First-principles data

With rev-vdW-DF2, we obtain for Ti3Cu4 (I4/mmm) (+1% uniaxial strain along [001]) a magnetic moment per atom of 0.06 μ_B/atom.

Calculations on tetragonal Sc3CoPd2 (P4/mmm, tetragonal) with TASK yield a magnetic moment per atom of 0.10 μ_B/atom.

With PBEsol+SOC, we obtain for trigonal SrFe2Sb2 (P-3m1, trigonal) (using the SrMn2Sb2 cell parameters) a magnetic moment per atom of 1.05 μ_B/atom.

With DFT-PBEsol, we obtain for trigonal Cs2SrMnBr6 (P-3m1, trigonal) a magnetic moment per atom of 0.50 μ_B/atom.

With DFT-PBEsol, we obtain for V3Mn6AlGa2 (Immm) (remark: doubtful) a magnetic moment per atom of 0.49 μ_B/atom.

With DFT-r2SCAN, we obtain for orthorhombic HfFe5 (Cmmm, orthorhombic) a magnetic moment per atom of 1.84 μ_B/atom.

With HSE03, we obtain for MnAu5 (Cmmm) (on the lattice of MnPd5) a magnetic moment per atom of 0.77 μ_B/atom.

Calculations on monoclinic RuCo2Ni2 (C2/m, monoclinic) with HSEsol yield a magnetic moment per atom of 1.41 μ_B/atom.

With WC, we obtain for Fe2CuAl3 (P4/mmm) a magnetic moment per atom of 0.03 μ_B/atom.

With DFT-r2SCAN, we obtain for tetragonal iron mononitride (I4/mmm, tetragonal) a magnetic moment per atom of 0.00 μ_B/atom.

With DFT-HSE06, we obtain for cubic Fe7Pd (Im-3m, cubic) a magnetic moment per atom of 2.60 μ_B/atom.

With r2SCAN+rVV10, we obtain for cubic In2MnZnF6 (Fm-3m, cubic) (-2% equibiaxial strain in (110)) a magnetic moment per atom of 0.50 μ_B/atom.

With DFT-PBEsol, we obtain for rhombohedral TlFeB2O6 (R-3, rhombohedral) (using the InFeB2O6 cell parameters) a magnetic moment per atom of 0.50 μ_B/atom.

With MS1, we obtain for rhombohedral CuPtF6 (R-3, rhombohedral) (+1% strain applied along the [0001] axis) a magnetic moment per atom of 0.12 μ_B/atom.

With r2SCAN+SOC, we obtain for trigonal SrMn2Sb2 (P-3m1, trigonal) (-2% equibiaxial strain in (0001)) (remark: not the ground state) a magnetic moment per atom of 1.69 μ_B/atom.

With DFT (LDA), we obtain for cubic Mn2CoGe (F-43m, cubic) (under biaxial strain of -3% in the (001) plane, other dimensions fixed) a magnetic moment per atom of 0.74 μ_B/atom. In the lab, unstrained Mn2CoGe (F-43m) shows a saturation moment per atom of 0.7475 μB (polycrystal, 5 K, SQUID).

Calculations on Heusler Co2MnGa (Fm-3m, cubic) (-0.8% strain applied along the [110] axis) with LDA+SOC yield a magnetic moment per atom of 1.01 μ_B/atom. Measurements on unstrained Co2MnGa (cubic Heusler, Fm-3m) find a saturation moment per atom of 1 μB.

Calculations on cubic CrPb4 (Im-3m, cubic) with GAM (remark: not the ground state) yield a magnetic moment per atom of 0.76 μ_B/atom.

Calculations on trigonal MnSeF (P3m1, trigonal) (under +2.25% shear between [11-20] and [1-100]) with HSEsol yield a magnetic moment per atom of 1.33 μ_B/atom.

Calculations on rhombohedral MnPtBr6 (R-3, rhombohedral) with PBEsol+SOC (remark: not the ground state) yield a magnetic moment per atom of 0.62 μ_B/atom.

With DFT (LDA), we obtain for Fe6Ga2C (P4/mmm) a magnetic moment per atom of 1.13 μ_B/atom.

Calculations on Co3Ag2Cu (C2/m) with BEEF-vdW yield a magnetic moment per atom of 0.85 μ_B/atom.

With DFT-PBEsol, we obtain for cubic MnFeNiGa (F-43m, cubic) (pressurized to 10 GPa) a magnetic moment per atom of 1.00 μ_B/atom. In the lab, MnFeNiGa (F-43m) at ambient pressure shows a saturation moment per atom of 0.8625 μB (5 K, SQUID magnetometry).

Calculations on CdMoF6 (R-3) with BEEF-vdW yield a magnetic moment per atom of 0.25 μ_B/atom.

Calculations on Co2Fe3 (C2/m) (-2.4% biaxial strain in the (001) plane) with N12 yield a magnetic moment per atom of 2.14 μ_B/atom.

Calculations on cubic ScCo2Pb (Fm-3m, cubic) with v2-sregTM yield a magnetic moment per atom of 0.29 μ_B/atom.

With HSE12, we obtain for V4RhAu3 (I4/mmm) (on the lattice of Ta4RhAu3) a magnetic moment per atom of 1.26 μ_B/atom.

With r2SCAN+D3(BJ), we obtain for VF2Cl2 (P2/c) (at 4.5 GPa) a magnetic moment per atom of 0.20 μ_B/atom.

With SCAN+rVV10, we obtain for tetragonal Fe5Ni (P4/mmm, tetragonal) (+1.5% strain applied along the [001] axis) (remark: not the ground state) a magnetic moment per atom of 2.41 μ_B/atom.

Calculations on tetragonal PdNi2Ga (P4/mmm, tetragonal) (+0.8% equibiaxial strain in (110)) with DFT-r2SCAN yield a magnetic moment per atom of 0.23 μ_B/atom.

Calculations on tetragonal FeNi2HgN (P4/mmm, tetragonal) (using the FeNi2ZnN cell parameters) with DFT-PBEsol yield a magnetic moment per atom of 0.34 μ_B/atom.

Calculations on rhombohedral NiRhF6 (R-3, rhombohedral) (-1.2% equibiaxial strain in (0001)) with DFT (LDA) yield a magnetic moment per atom of 0.32 μ_B/atom.